Simulation summary

ScMgNi5 (space group P3m1)
functional: r2SCAN meta-GGA
theoretical density: 6.70 g/cm³
decomposition energy ΔEd (compound minus competing phases): 12 meV/atom
cohesive energy of the solid: 4.46 eV per atom
DOS at the Fermi level: 0.70 per eV per atom

Ti-Mn-Fe compound TiMnFe4 (space group F-43m), (311) slab
functional: r2SCAN meta-GGA
E_surf: 2.28 J m-2

AgCo5O8 (space group I-4m2)
functional: r2SCAN+U
theoretical minimum direct band gap: 0.44 eV

MoSi2O6 (space group C2/m)
functional: r2SCAN+rVV10
net magnetic moment μ: 0.00 μB/atom

ZnP2S6 (space group I-42d)
functional: r2SCAN meta-GGA
K0: 24 GPa

nickel boride (Ni4B3) (space group C2/c)
functional: r2SCAN meta-GGA
K0: 235 GPa

aluminum orthophosphate (space group I41/amd)
functional: r2SCAN meta-GGA
volume per atom: 8.8 Å³/atom
observed: AlPO4 (P3121): volume = 12.89 Å³/atom (diffraction)

titanium tin tungsten oxide (TiSnWO7) (space group P21/c)
functional: r2SCAN+rVV10
volume per atom: 11.5 Å³/atom

zinc blende cadmium telluride
functional: r2SCAN+rVV10
reaction energy for release of solid Cd: 1.03 eV per Cd atom

GeN (space group R-3)
functional: r2SCAN meta-GGA
ΔHf: 0.01 eV per atom

cubic scandium(III) oxide
functional: r2SCAN+U
volume per atom: 11.9 Å³/atom
observed: volume = 11.89 Å³/atom (296 K, diffraction)

NbTeF2 (space group Cmcm)
functional: r2SCAN+rVV10
theoretical density: 6.20 g/cm³
decomposition energy ΔEd (compound minus competing phases): 123 meV/atom
cohesive energy of the solid: 4.89 eV per atom

lanthanum iridium sulfide (LaIrS3) (space group Pnma)
functional: r2SCAN+rVV10
volume per atom: 19.4 Å³/atom

Ti-V-Mn-Al compound TiVMn4Al2 (space group P4/mmm)
functional: r2SCAN meta-GGA
net magnetic moment μ: 1.05 μB/atom

Fe-Ir-Pt compound FeIrPt2 (space group I4/mmm)
functional: r2SCAN meta-GGA
elastic shear modulus: 100 GPa
modulus of elasticity: 266 GPa

iron molybdenum oxide (Fe3MoO6) (space group Cm)
functional: r2SCAN+U
site magnetic moment (max.): 3.92 Bohr magnetons
saturation magnetisation μ_0M_s: 0.20 T
energy advantage of parallel spin alignment over the best alternative arrangement: -250 meV per magnetic atom